Calculated properties

compound & space group & case & experiment & theory & calculated band gap [eV] \\
\hline
Mg₄RhPd₂Ag & R-3m & - & - & PBEsol+DMFT & 0.00 \\
beta-CuCNS & R3m & -2% biaxial strain parallel to (10-10) & unstrained CuCNS (beta, hexagonal (rhombohedral), R3m): band gap 3.6 eV (powder, UV-visible absorption) & hybrid DFT (HSE06) & 3.39 \\
Fe₅PtNi₂ & I4/mmm & - & - & HSEsol & 0.00 \\
Na₂Ba₂UO₂S₄ & P-1 & - & - & hybrid DFT (HSE06) & 2.70 \\